Simulation summary

| Compound | Space group | System | Method | Remark | Result | experimental value |
|---|---|---|---|---|---|---|
| SrLaPd₄Ge₄ | P4/mmm, no. 123 | 1/1 superlattice | PBEsol | doubtful: it includes the strain energy of another functional's geometry | enthalpy of formation -0.80 eV/atom | - |
| MoS2 | - | sheet, two layers, turned 180°, S over a hollow | vdW-DF-cx | - | electron affinity (EA) 4.18 eV | - |
| AgGaO2 | P3m1 | - | PBEsol | - | V/N 13.2 Å3/atom | AgGaO2 (Pna21): volume = 13.59 Å³/atom (293 K, diffraction) |
| Hf4CN | I-4m2 | - | MACE-MPA-0 (machine-learned potential) | - | G_VRH 90.70 GPa; E_Hill 231.1 GPa; second-order elastic constant C11 321.9 GPa; second-order elastic constant C12 117.0 GPa; second-order elastic constant C13 114.5 GPa; second-order elastic constant C33 221.5 GPa | - |
| CuCoNiGe₂ | Pm, no. 6 | 2/2 superlattice | PBE | - | density of states within about 0.4 eV of the Fermi energy 0.580 states/eV per atom | - |
| PdRuNi2Ge2Si2 | Pm | 1 + 1 superlattice | r2SCAN+rVV10 | - | V/N 13.5 Å3/atom | - |
| copper | - | - | r2SCAN | - | V/N 11.5 Å3/atom | volume = 11.81 Å³/atom (diffraction) |
| MoWGe2Si2 | P4mm | 1 + 1 superlattice | SevenNet-l3i5 (machine-learned potential) | - | bulk modulus B0 212 GPa | - |
| AgAu | P4/nmm, no. 129 | 2/2 superlattice | PBEsol | doubtful: the k-mesh, or the interpolation on it, may be too coarse | density of states within about 0.4 eV of the Fermi energy 0.286 states/eV per atom | - |
| Ca₃La₃Pb₂ | R3̄m, no. 166 | 1/1 superlattice | PBE | - | density of states within about 0.4 eV of the Fermi energy 0.856 states/eV per atom | - |
| Sb3AlAs2P2 | Pmm2 | 1 + 1 superlattice | PBE | - | enthalpy of formation 0.00 eV/atom | - |
| MnFeCo₂Pd₂Ni₂ | Pmmm, no. 47 | 2/2 superlattice | SevenNet-l3i5 (machine-learned potential) | - | V/N 12.5 Å3/atom | - |
| Fe₂MnCoB₄ | Pm, no. 6 | 1/1 superlattice | RPBE | - | total magnetic moment per atom 0.55 μB per atom | - |
| Y2AlGaN4 | P3m1 | 1 + 1 superlattice | PBEsol | - | V/N 14.4 Å3/atom | - |
| ThPS | P4/nmm, no. 129 | - | PBEsol | doubtful: the cells may differ in a second way, such as a distortion that only some of them made, so their differences needn't come from the stated change | density of states within about 0.4 eV of the Fermi energy 0.327 states/eV per atom | - |
| Eu₄SeSTe₂ | P4/mmm, no. 123 | 1/1 superlattice | PET-OMat-S (machine-learned potential) | - | second-order elastic constant C44 17.55 GPa | - |
| gallium(II) telluride | - | sheet, bilayer, one layer rotated by 180°, Te directly above Te | PBE+D3(BJ) | - | ionization potential (IP) 5.03 eV | - |
| Y₂InN₃ | Immm, no. 71 | - | PBE | - | V/N 14.2 Å3/atom | - |
| HfGeSi₂O₈ | Pmm2, no. 25 | 2/2 superlattice | PBEsol | - | V/N 9.4 Å3/atom | - |
| MoSeTe | - | sheet, bilayer, one layer rotated by 180°, Se directly above Te | PBE+D3(BJ) | doubtful | ionization potential (IP) 4.16 eV | - |
| Cu₃PdN | Pm3̄m, no. 221 | - | BLYP | - | enthalpy of formation 0.03 eV/atom | - |
| indium monotelluride | - | sheet, parallel-stacked bilayer, Te on top of In | HSE06 | doubtful | electron affinity (EA) 3.78 eV | - |
| cobalt dioxide | - | sheet, untwisted bilayer, O over a subsurface O site of the other layer | r2SCAN+D3(BJ) | - | total magnetic moment per atom 0.33 μB per atom | - |
| PbTl₂GeTe₂ | - | sheet, parallel-stacked bilayer, Te on top of Tl | PBE+D3(BJ) | - | work function 4.98 eV | - |